Compound; Symmetry; System; Theory; Remark; Calculated VBM–CBM gap [eV]; measured
LiSnBr₃ (lithium tin bromide); R3c, #161; (112̄0) slab, 10.8 Å film; HSE; -; 3.39; -
TaNb₂Ge₆ (tantalum niobium germanide); C222, #21; -; r²SCAN; -; 0.00; -
Pd2AlS3; Cm; -; GGA-PBEsol; -; 0.00; -
Mo₂ReSe₆ (molybdenum rhenium selenide); Cm, #8; ultrathin sheet, 2 layers; r2SCAN+SOC; -; 0.00; -
Rb₂PdF₃Cl; Amm2, #38; (110) slab, 3.5 Å film; HSE; -; 4.30; -
TeSeO₄; Pmc2₁, #26; -; HSE06+D3; -; 4.78; -
NiHfAs₂ (nickel hafnium arsenide); P4/nmm, #129; -; r2SCAN+rVV10; -; 0.00; -
intermetallic ZrPtPd₂; Cmcm, #63; (001) slab, 4.6 Å film; SOGGA; -; 0.00; -
Mg₄BiSbP₂O₁₂; Amm2, #38; -; DD-r2SCANH; -; 5.99; -
YSc₃Al₂N₆ (yttrium scandium aluminum nitride); Cm, #8; -; HSE; -; 1.52; -
YbHg; Pm-3m; (110) surface, 7.8 Å film; HSE; -; 0.00; -
MgCdZnS3; P63mc; (10-10) surface, 3.4 Å film; HSE; -; 2.37; -
ScBiSe (scandium bismuth selenide); P4/nmm, #129; (110) slab, 5.4 Å film; r2SCAN+SOC; -; 0.00; -
BaMgAsF; P4/nmm; (100) surface, 6.5 Å film; GGA-PBEsol; -; 0.93; -
BaSr₂RhO₅ (barium strontium rhodium oxide); Immm, #71; (100) slab, 7.6 Å film; HSE; -; 1.23; -
intermetallic CrAl₄; I4/m, #87; -; HSE; -; 0.00; -
MgZn₃SSe₃; P3m1, #156; -; HSEsol; -; 2.55; -
intermetallic Mo₂WPt₆Ni₃; Cmmm, #65; -; GGA-PBEsol; -; 0.00; -
CsFeGaF₆ (cesium iron gallium fluoride); P312, #149; (112̄0) slab, 10.8 Å film; HSE; -; 3.63; -
intermetallic Pd₂Ga; P1̄, #2; -; optPBE-vdW; -; 0.00; -
SiSbTe₃; R3̄, #148; ultrathin sheet, 1 layer; optPBE-vdW; -; 1.09; bulk SiSbTe3 (R-3): band gap = 0.6 eV (powder, optical absorption edge)
Ti₂CSb; R3̄m, #166; (112̄0) slab, 8.0 Å film; HISS; -; 0.00; -
SrSbS₂I; P2₁/m, #11; -; GGA-PBEsol; -; 1.70; -
intermetallic Y₄RhNi; C2/c, #15; (001) slab, 10.1 Å film; r²SCAN; -; 0.00; -
Co₄AgSe₈ (cobalt silver selenide); F4̄3m, #216; (001) slab, 10.0 Å film; HSE12; -; 0.00; -
Mo₄BSi; P4/mcc, #124; (110) slab, 8.1 Å film; HSE; -; 0.00; -
intermetallic Mn₂Zn₅; -; (001)-cut slab, about 10 Å thick ({11-23} on the underlying hexagonal axes), with Ni for the outermost Mn; HSE; -; 0.00; -
intermetallic Sc₄Ru₂PdGa; R3̄m, #166; (112̄0) slab, 11.4 Å film; HSE; -; 0.00; -
gallium(I) tetrachloroaluminate (GaAlCl₄); P2₁/c, #14; (001) slab, 4.7 Å film; HSE; -; 5.40; -
Bi₂Sb₄Se₄Te₅; Cm, #8; ultrathin sheet, 1 layer; HISS; -; 0.98; -
Tl₂HgSiTe₄; I4̄2m, #121; -; DFT-LDA; doubtful: the gap is so narrow that the bands may be crossed or inverted; 0.13; -
ZrSbSe; Immm; -; DFT-LDA; -; 0.00; -